[HISS] Na4Au2PAs (Amm2): polycrystalline transverse sound velocity = 1.692 km s⁻¹, Θ_D (elastic) = 199.8 K
[PBEsol] HfZr2VN4 (P3m1): bulk elastic modulus = 275 GPa
[r2SCAN] AlGa₃In₃As₇ (R3m): volume = 25.2 Å3/atom
[HSE06] AgYS₂ (C2/m): formation enthalpy = -1.55 eV per atom
[PBEsol] PdNb₅ (Cmmm), -1% biaxial strain parallel to (010): mean density of states in a window of roughly ±0.2 eV centred on E_F = 0.858 states/eV per atom, ΔE vs. the undeformed cell = 3.033 meV per atom, mean biaxial stress (tension positive) = -2.756 GPa
[SevenNet-0 (machine-learned potential)] In₃Sc₂YS₆ (C2/m): volume = 24.1 Å3/atom
[AM05] MgMnPt2 (Pmmm), +1.5% uniaxial strain along [110]: net magnetization = 0.00 Bohr magnetons per atom
[r2SCAN+rVV10] Sn₂Ni (Fm-3m): volume = 19.8 Å3/atom
[PBEsol] wurtzite InP (remark: doubtful): static dielectric constant = 14.3 [observed: InP (F-43m): static permittivity = 12.61 (infrared optical data)]
[LDA+SOC] Ga₃Ir₂Ti₃ (P-62m): theoretical bandgap energy = 0.00 eV
[PBEsol] Sc₂ZnO (R3m): frequency of the lowest Γ-point optical mode (negative values denote imaginary frequencies) = 111.2 cm^-1
[PBEsol] Mg4ZnSn (P4/mmm) (remark: without LO-TO splitting): highest Γ-point phonon frequency = 242 cm^-1
[PBEsol] TiCuAl (Imma): net magnetization = 0.29 Bohr magnetons per atom
[HSE12] Al₄InAs₄Sb (Imm2): theoretical minimum direct energy gap = 1.892 eV
[TPSS] CdAgLiSiSe₃Te (P1): m_h* (harmonic average over directions) = 0.899 mₑ
[HSE06] Ag₂KCs₃P₂ (Pm): theoretical bandgap energy = 1.61 eV
[LDA] ZnBaOTe (P6₃mc) (remark: doubtful: it includes the strain energy of another functional's geometry): formation enthalpy = -1.73 eV per atom
[r2SCAN] Ti₄W₂C₅Si (P3m1): ρ = 7.897 g/cc, average nearest-neighbour interatomic distance = 2.202 Å, length of lattice vector a = 2.975 Å, c = 17.76 Å, average Ti-site bond length (first coordination sphere) = 2.209 Å
[HSE06] CdSe (P6₂22): theoretical bandgap energy = 0.81 eV [observed: CdSe (α, P63mc): band gap = 1.74 eV (298 K)]
[r2SCAN] Cu₄Zn₅ (I4/mmm), pressure: 12 GPa: frequency of the lowest Γ-point optical mode (negative values denote imaginary frequencies) = 119.3 cm^-1
[PBEsol] Cs2Ag2Si3C (Pmm2): formation enthalpy = 0.68 eV per atom
[mBEEF] AlGa₃AsP₃ (Pmm2): formation enthalpy = -0.52 eV per atom
[PBEsol] InAgAu₂Co (P3m1): c13 = 80.20 GPa, c33 = 193.5 GPa, c44 = 29.03 GPa, max. atomic spin moment m_s = 1.344 μ_B, ν_H = 0.405, v_L (polycrystal) = 3.488 km s⁻¹
[rVV10] Sn2Ge2STe2Se (Pm): volume = 29.1 Å3/atom
[PET-MAD-S 1.6 (machine-learned potential)] AgBSe₂ (Cc), pressure: 2 GPa: frequency of the lowest Γ-point optical mode (negative values denote imaginary frequencies) = 26.48 cm^-1
[PBEsol] CuLaO₂ (P6₃/mmc) (remark: doubtful: two programs disagree under PBEsol): m_h* (harmonic average over directions) = 1.993 mₑ
[HSE06] TaGeSi (C2/m): theoretical bandgap energy = 0.00 eV [observed: TaGeSi (phase not stated): band gap = 0 eV (metallic, no gap)]
[r2SCAN+D3(BJ)] Sc₂Te₃ (R-3c): m_h* (harmonic average over directions) = 0.178 mₑ
[PBEsol] FeBiO₃ (Pm) (remark: not the ground state): formation enthalpy = -1.20 eV per atom
[PBEsol] Pt₂MgSi₂ (C2/m): Θ_D (elastic) = 322.4 K
[PBEsol] HgZnCd₄Se₆ (P1) (remark: doubtful: the gap is so narrow that the bands may be inverted): electron effective mass = 0.03 mₑ
[HSE06] blue gold (In₂Au), uniaxial strain ∥ [110]: +1.5%: volume = 24.0 Å3/atom [observed: unstrained In2Au (Fm-3m): volume = 22.91 Å³/atom (diffraction)]